Computed values

ZrMoC<sub>2</sub> (R-3m), -1.2% uniaxial strain parallel to [0001] by CHGNet 0.3.0 (machine-learned potential) => volume 12 Å3/atom
FeNiB<sub>2</sub> (Amm2), -2.4% uniaxial strain parallel to [010] by PET-OMat-S (machine-learned potential) => volume 8 Å3/atom
TaNbVN3 (Pm), -1.2% biaxial strain in the (100) plane by MACE-MPA-0 (machine-learned potential) => strain energy per atom 5.769 meV/atom, mean in-plane stress σ<sub>∥</sub> (positive = tensile) -7.588 GPa
PbSnBr2I2 (Pm), +2.4% biaxial strain in the (001) plane, other dimensions held by rev-vdW-DF2 => calculated band gap 1.7 eV
Sn<sub>2</sub>VSe<sub>3</sub>Te<sub>3</sub> (P3m1) by optB88-vdW => net magnetization 0.1 μ_B/atom
MgO (F-43m) by vdW-DF2 => enthalpy of formation -3.0 eV/atom [experiment: MgO (periclase, Fm-3m): formation enthalpy = -143.84 kcal/mol]
PbSnS<sub>2</sub> (Pmn2<sub>1</sub>) by DFT (LDA) => energy relative to the Pmc21 ordering 7.757 meV/atom
InGaZnO<sub>4</sub> (R3m), +0.8% uniaxial strain parallel to [11-20] by PET-MAD-S 1.6+D3(BJ) (machine-learned potential) => strain energy per atom 0.343 meV/atom, uniaxial normal stress (compression negative) 1.241 GPa
Mg<sub>2</sub>HgSeTe<sub>2</sub> (P3m1) by DFT (r2SCAN) => hole eff. mass (directional harmonic avg.) 0.246 m₀
wurtzite AlN (P63mc) by MS2 => enthalpy of formation -1.5 eV/atom [experiment: formation enthalpy = -318 kJ/mol, or -1.65 eV/atom (hexagonal, 298.15 K)]
BaSrZr<sub>2</sub>O<sub>6</sub> (P4/mmm), (001) biaxial strain, ε = +1.5% by DFT-PBEsol => strain energy per atom 7.030 meV/atom, mean in-plane stress σ<sub>∥</sub> (positive = tensile) 5.184 GPa
BaIn<sub>4</sub>Si<sub>3</sub> (P4/mmm) by DFT-PBE (remark: without LO-TO splitting) => highest phonon wavenumber at q = 0 (without LO–TO splitting) 339 cm^-1
InZnBiS<sub>4</sub> (I-4), under 0.5 GPa by DFT (LDA) => calculated E<sub>g</sub>^dir 1.532 eV
BiTaO<sub>4</sub> (C2/c) by MACE-MPA-0 (machine-learned potential) => energy difference ΔE with respect to the Cmmm phase -107.7 meV/atom
CdZn<sub>4</sub>Se<sub>5</sub> (I-4m2), -2% uniaxial strain parallel to [001] by MACE-MPA-0 (machine-learned potential) => volume 25 Å3/atom
CaC2-type BaO<sub>2</sub> by DFT-PBE => lowest ω<sub>opt</sub>(Γ) (< 0 if imaginary) 134.0 cm^-1
CuAlSSe (R3m) by DFT-PBE => compression modulus 35 GPa
Al<sub>4</sub>PAs<sub>3</sub> (Amm2) by MACE-MPA-0 (machine-learned potential) (remark: without LO-TO splitting) => highest phonon wavenumber at q = 0 (without LO–TO splitting) 378 cm^-1
Rb2PtC2 (P-3m1) by PET-OMat-S (machine-learned potential) => volume 27 Å3/atom [experiment: volume = 26.08 Å³/atom (diffraction)]
Co<sub>10</sub>NiCu (P3m1), (0001) biaxial strain, ε = +0.8% by EAM (force field) => strain energy per atom 1.452 meV/atom, mean in-plane stress σ<sub>∥</sub> (positive = tensile) 2.540 GPa
Ge<sub>5</sub>Si<sub>3</sub> (P3m1), +2.4% uniaxial strain parallel to [1-100] by Tersoff (force field) => volume 22 Å3/atom
CuSn<sub>5</sub>O<sub>6</sub> (P4mm) by DFT (LDA) => density of electronic states g(E) within roughly 0.4 eV on either side of the Fermi level 0.150 states/eV per atom
Ta<sub>5</sub>Mo<sub>3</sub> (R32) by EAM (force field) (remark: without LO-TO splitting) => highest phonon wavenumber at q = 0 (without LO–TO splitting) 280 cm^-1
Zr4C3 (R-3m) by MACE-MPA-0 (machine-learned potential) => enthalpy of formation -0.8 eV/atom